- triclinic PrMn3Te2O12 [P1, triclinic]: r²SCAN ρ_calc 5.62 g/cm^3
- trigonal hafnium cobalt rhodium arsenide (Hf3Co2RhAs3) [P3m1, trigonal]: r²SCAN E_form -0.89 eV per atom
- CuCrO4 [P4/nmm]: r2SCAN+U ρ_calc 3.15 g/cm^3
- cubic lithium magnesium oxide (Li14MgO8) [F-43m, cubic]: r²SCAN ρ_calc 2.09 g/cm^3, decomposition energy (negative if stable) 54 meV per atom, E_coh 4.04 eV per atom
- monoclinic hafnium tungsten oxide (HfWO5) [C2/c, monoclinic]: PBE ρ_calc 5.89 g/cm^3, decomposition energy (negative if stable) 70 meV per atom, E_coh 7.00 eV per atom
- ilmenite-type magnesium metagermanate: r²SCAN bulk elastic modulus 188 GPa [expt.: bulk modulus 195 GPa (ilmenite)]
- tetragonal sulfur hexachloride [I-4, tetragonal]: r2SCAN+D4 E_form -0.27 eV per atom
- trigonal Pb2Sb2Te5 [P-3m1, trigonal]: HSE06 with spin-orbit coupling difference between the direct and fundamental band gaps (HSE06+SOC) 0.05 eV, HSE06 band gap reduction due to spin-orbit coupling -0.11 eV
- hexagonal zirconium molybdenum silicide (Zr3Mo2Si3) [P63/mcm, hexagonal], nonmagnetic calculation: PBE ρ_calc 6.68 g/cm^3, E_coh 6.33 eV per atom, electronic density of states at the Fermi level N(EF) 0.43 per eV per atom
- Ra2AgSb [Fm-3m]: HSE06 calculated minimum direct band gap 0.91 eV
- monoclinic cesium potassium cobalt oxide (CsKCoO3) [P21/m, monoclinic]: HSE06 E_form -1.30 eV per atom
- tetragonal EuICl [P4/nmm, tetragonal]: r2SCAN+rVV10 ρ_calc 5.77 g/cm^3, E_coh 4.10 eV per atom